At the r2SCAN+rVV10 level, RbPuSiS4 (P-1) shows a m*_DOS (electrons) of 9.1 m₀, an electron effective density of states (Nc) at 300 K of 6.9e+20 cm^-3, a gap to the next-higher conduction band in the same spin channel of 0.02 eV, an energy separation to the opposite-spin conduction band minimum of 1.60 eV, an effective mass of holes of 29 m₀ and a m*_DOS,h of 12 m₀.
At the HSE level, BaFe2(PO4)2 (P1) shows a theoretical energy band gap of 3.65 eV. In the lab, BaFe2(PO4)2 (R-3) shows an optical gap of 1.5 eV (optical spectroscopy).
According to r²SCAN, CeTcAsN (P4/nmm) has a Fermi-level density of states of 0.34 per eV per atom.
According to r2SCAN+rVV10, Sn5TeSe5 (C2/m) has an interband contribution to ε_2 at 0.5 eV of 47, an interband contribution to ε_2 at 0.75 eV of 19, an interband contribution to ε_2 at 1 eV of 9.7, an interband contribution to ε_2 at 1.25 eV of 5.4, an interband contribution to ε_2 at 1.5 eV of 11 and an interband contribution to ε_2 at 2 eV of 26.
According to r²SCAN, SrAuSi2 (P21/m) has an E_f of -0.48 eV per atom.
At the r²SCAN level, KCoAu3(CN)6 (P312) shows an electron mass m* in the basal (ab) plane of 6.2 m₀ and an effective electron mass in the c direction of 1.8 m₀.
At the r²SCAN level, Sr2PdGe3 (Fmmm) shows a perceptual lightness L* of 69, a CIE 1976 a* coordinate of 0.00, a CIE 1976 b* coordinate of -3 and a CIE 1976 a,b chroma of 3.
According to r²SCAN, ScTi3 (Cmcm) has a V/N of 18.8 A^3/atom.
At the r²SCAN level, Y2NiPd (P2_1/m) shows a magnitude of C_Q(Pd) of 80.7 MHz and a highest-frequency Pd NQR line of 22.1 MHz.
At the r²SCAN level, Ca2SF2 (P-3m1) shows an electron band mass of 0.72 m₀.
At the r²SCAN level, MnPdPt2 (P4/mmm) shows an E_f of -0.47 eV per atom.
According to r2SCAN with spin–orbit coupling, SbTeI (C2/m) has a valence-band spin splitting of 0.00 meV, a valence-band spin-splitting strength α_v of 0.00 eV Å, a conduction band spin-splitting energy of 0.00 meV and a k-linear conduction-band spin-splitting coefficient of 0.00 eV Å.
At the r²SCAN level, Sc3Ru2Pd (P4/mmm) shows an average Bader volume per Sc atom of 10.3 Å^3, an average Bader volume per Ru atom of 23.2 Å^3 and an average Bader volume per Pd atom of 23.3 Å^3.
At the r²SCAN level, NaSm2IrO6 (P21/c) shows a C44 of 67.6 GPa, a C55 of 46.2 GPa, a C66 of 69.5 GPa, a C15 of 2.9 GPa, a C25 of -7.0 GPa and a C35 of 6.2 GPa.
At the r²SCAN level, HfIr2Zn (P4/mmm) (remark: elastically unstable) shows a C11 of 214 GPa, a C12 of 308 GPa, a C13 of 154 GPa, a C33 of 389 GPa, a C44 of 101 GPa and a C66 of 132 GPa.
According to r²SCAN, InTaSe2 (P-6m2) has a bare Drude plasma energy of 2.48 eV, a minimum principal-axis bare plasma energy ħω_p,min of 2.33 eV, a lowest plasmon energy of 18.86 eV, an α_s (opaque sample) of 57 %, a fraction of daylight transmitted by a 10-nm-thick film of 45 % and a width of the photon-energy range with hyperbolic dispersion of 0.00 eV.
According to r²SCAN, NiRh6Zn (C2/m) has a Ni–Rh nearest-neighbor distance of 2.63 angstrom, a shortest Rh–Rh bond length of 2.63 angstrom and a Rh–Zn nearest-neighbor distance of 2.66 angstrom.
At the r2SCAN+rVV10 level, arsenic mononitride (C2/m) shows a B/G of 1.40, a longitudinal wave velocity of 3.14 km s⁻¹, a transverse acoustic velocity of 1.90 km s⁻¹, a mean sound speed of 2.10 km s⁻¹, a Debye temperature of 219 K and a lower limit of lattice thermal conductivity of 0.47 W/m-K.
According to r²SCAN, Mg2TiRh4In (P4/mmm) has an indium electric field gradient (V_zz) of 0.96 ×10²¹ V/m², an asymmetry parameter η of the In EFG tensor of 0.00, a magnitude of C_Q(In) of 17.9 MHz and a highest-frequency In NQR line of 2.99 MHz.
At the r²SCAN level, LaZrPd2 (P4/mmm) shows a number of electrons in occupied 5d states per La atom of 2.2, a mean energy of the filled lanthanum 5d states measured from the Fermi level of -1.77 eV, a number of electrons in occupied 4f states per La atom of 0.2, a mean energy of the filled lanthanum 4f states measured from the Fermi level of -1.62 eV, a number of electrons in occupied 4d states per Zr atom of 2.9 and a mean energy of the filled zirconium 4d states measured from the Fermi level of -2.68 eV.
According to HSE, TlScCr2O8 (P-3m1) has a theoretical minimum direct band gap of 3.73 eV, a theoretical electronic band gap E_g with SOC included of 3.68 eV and a theoretical direct gap E_g,dir with spin-orbit coupling included of 3.71 eV.
At the r²SCAN level, Ba4RhSbO8 (Cmmm) shows a ΔE(VB1–VB2) of 0.00 eV.
At the r²SCAN level, Ce2GdRu2 (C2/c) shows an unscreened plasma frequency of 1.51 eV, an rms band velocity at the Fermi level of 1.70 ×10⁵ m/s, a λ × ρ_0 of 40.4 ×10⁻¹⁶ Ω m², a smallest principal plasma frequency of 1.29 eV, a plasma frequency along the direction where it is highest of 1.84 eV and a ρ × λ (best axis) of 29.4 ×10⁻¹⁶ Ω m².
According to r²SCAN, BaCaAu4Sn2 (R-3m) has an ε′(633 nm) of -13 and an ε_2 at 633 nm of 15.